Computed values

cesium hexachloroniobate(V) (R-3) by PET-MAD-S 1.6 (machine-learned potential) → lowest optical phonon at the zone centre (negative if imaginary) 43.04 cm⁻¹
tetragonal barium tungstate, biaxially strained by -3% in the (001) plane, cell otherwise fixed by r²SCAN (remark: without LO-TO splitting) → highest zone-center phonon frequency 955 cm-1; vs observed: unstrained BaWO4 (scheelite, I41/a): highest zone-centre phonon 926 cm⁻¹ (single crystal, 300 K, Raman scattering)
Au2InGaO4 (Pnnm) by r²SCAN (remark: doubtful: the gap is so narrow that the bands may be inverted) → mean electron effective mass 0.39 m_e
H2InBr5 (P1) by HSE06+D3(BJ) → volume 28 Å³/atom
Sc3Br2ClI6 (Cm) by HSE06+D3(BJ) → calculated band gap 3.4 eV
PtPd2Au (P4/mmm) by HSE06 → density of states within about 0.2 eV of the Fermi level 0.702 states/eV per atom, mean Fermi velocity 4.968 10⁵ m/s
Te4As3PI4 (P3m1) by r2SCAN+D3(BJ) (remark: doubtful) → mean electron effective mass 1.04 m_e
Al2AsSb (R3m), -1% [11-20] uniaxial strain by PBEsol → calculated band gap 0.4 eV
SrYGa4 (I-4m2) by HSE06 → density of states within about 0.2 eV of the Fermi level 0.447 states/eV per atom, shear modulus (Hill average) 39.91 GPa, Young's modulus (Hill average) 98.49 GPa, elastic constant C11 93.16 GPa, elastic constant C12 51.68 GPa, elastic constant C13 30.16 GPa
Au3AgZn4 (R-3m) by HSE06 (remark: without LO-TO splitting) → highest zone-center phonon frequency 156 cm-1
KTl2TaO4 (Cm) by SevenNet-l3i5 (machine-learned potential) → volume 23 Å³/atom
Ba6ZrSe2S6 (Fm-3m) by r²SCAN → mean electronic relative permittivity 4.485, long-wavelength refractive index (mean over directions) 2.118, birefringence (extraordinary less ordinary index) 0.000